Within r2SCAN, tetragonal Li₂PdH₂ (space group I4/mmm, no. 139) is found to have a theoretical bandgap energy of 0.00 eV. rhombohedral lanthanum lutetium oxide (LaLuO₃) (space group R3c, no. 161) was studied in DD-RSH-CAM with spin-orbit coupling, where its theoretical bandgap energy equals 6.96 eV. Experimentally, LaLuO3 (perovskite, Pnma) has an optical gap of 5.6 eV. Within r2SCAN, Li2CuF4 (space group Cmce) is found to have a lowest energy among non-FM spin configurations, referenced to FM of -71 meV per magnetic atom. orthorhombic SnAs₂S (space group Pmn2₁, no. 31) was studied in r²SCAN+rVV10, where its density equals 5.19 g cm⁻³, its energy above the convex hull of competing phases equals 8 meV/atom and its crystal binding energy relative to isolated atoms equals 3.42 eV/atom. Within HSE06, KTiO₂F perovskite (space group P4/mmm, no. 123) is found to have a theoretical smallest valence-to-conduction band separation at the same k-point of 3.23 eV. tetragonal NH₄Br₂ (space group P4/nmm, no. 129) was studied in r²SCAN+rVV10, where its atomic volume equals 15.4 Å^3/atom. orthorhombic Sr₄Mn₂Ga₂O₁₁ (space group Cmmm, no. 65) was studied in r2SCAN, where its maximum local moment m_max equals 2.42 μB, its magnetization equals 0.00 T and its lowest energy among non-FM spin configurations, referenced to FM equals -52 meV per magnetic atom. Measurements on Sr2MnGaO5.5 (alloy, P4/mmm) find an ordered moment of 2.1 μB (for Mn, neutron powder diffraction). Within G0W0 from r²SCAN, tetragonal Rb₂Sr(O₂)₂ (space group I4̄2d, no. 122) (start: r²SCAN) is found to have a lowest direct r2SCAN+G0W0 bandgap of 5.49 eV and an energy of the minimum direct gap above E_g in r²SCAN-based G₀W₀ of 0.21 eV.